DFT results

Crystal  Space group  Case  Method  Remark  Highest-frequency Γ mode without LO–TO splitting [cm^-1]  experiment
NbMo  Imma  -  PET-OMAD-S (machine-learned potential)  without LO-TO splitting  248  -
ordered Sn0.25Ge0.125Si0.625  P3m1  -1.6% biaxial strain parallel to (0001)  PET-OMat-S (machine-learned potential)  without LO-TO splitting  448  -
Mg2LaAs2  P-3m1  -  PBEsol  without LO-TO splitting  275  -
InAl2AsSb2  P3m1  -  PBEsol  without LO-TO splitting  323  -
ZrSSe  P21/m  -1.5% biaxial strain parallel to (100)  rVV10  without LO-TO splitting  309  -
Y2ZnIn3  Cm  -  PBEsol  without LO-TO splitting  190  -
BiTeF  P63mc  +2% biaxial strain in the (0001) plane  r2SCAN  without LO-TO splitting  205  -
ScNi5  F-43m  +1.6% biaxial strain parallel to (111)  r2SCAN  without LO-TO splitting  389  -
VHfTaO6  P42nm  -  PET-OMat-S (machine-learned potential)  without LO-TO splitting  803  -
PdAl2  Fm-3m  -  LDA  without LO-TO splitting  288  -
Sc2AlN3  P-3m1  -  r2SCAN  without LO-TO splitting  718  -
AgCuCdGeS4  I-4  -  PET-MAD-S 1.6 (machine-learned potential)  without LO-TO splitting  349  -
ordered Ga0.75Al0.25Sb  P-43m  -  r2SCAN  without LO-TO splitting  317  -
MgLi2SnSe3Te  Cm  -  PBEsol  without LO-TO splitting  354  -
RbAgH2Cl4  I222  -  PBEsol  doubtful: two programs disagree under PBEsol; without LO-TO splitting  969  -
MoNi  Pmma  -  PBEsol  without LO-TO splitting  258  -
HgGa4Sb4Te  R3m  uniaxial strain ∥ [11-20]: +2%, transverse dimensions constant  PBEsol  without LO-TO splitting  211  -
CdO  I4/m  +2.4% [100] uniaxial strain  PET-OMAD-S (machine-learned potential)  without LO-TO splitting  525  unstrained CdO (rocksalt, Fm-3m): highest zone-centre phonon = 262 cm⁻¹ (infrared measurements)
ordered Al0.6Ga0.4As  Imm2  -  r2SCAN  without LO-TO splitting  369  -
ZrSn2S3Se3  P3m1  -0.5% biaxial strain in the (0001) plane  rVV10  without LO-TO splitting  305  -
SrLi2GeS2Se2  C2  +1% biaxial strain parallel to (001)  PBEsol  without LO-TO splitting  375  -
CsAgTe  P-6m2  -  PBEsol  without LO-TO splitting  140  -
TiSnO4  I41/amd  at the lattice parameters of HfSnO4  PBEsol  doubtful: two programs disagree under PBEsol; without LO-TO splitting  810  -
Pt5InP  P4/mmm  -  PET-OMat-S (machine-learned potential)  without LO-TO splitting  323  -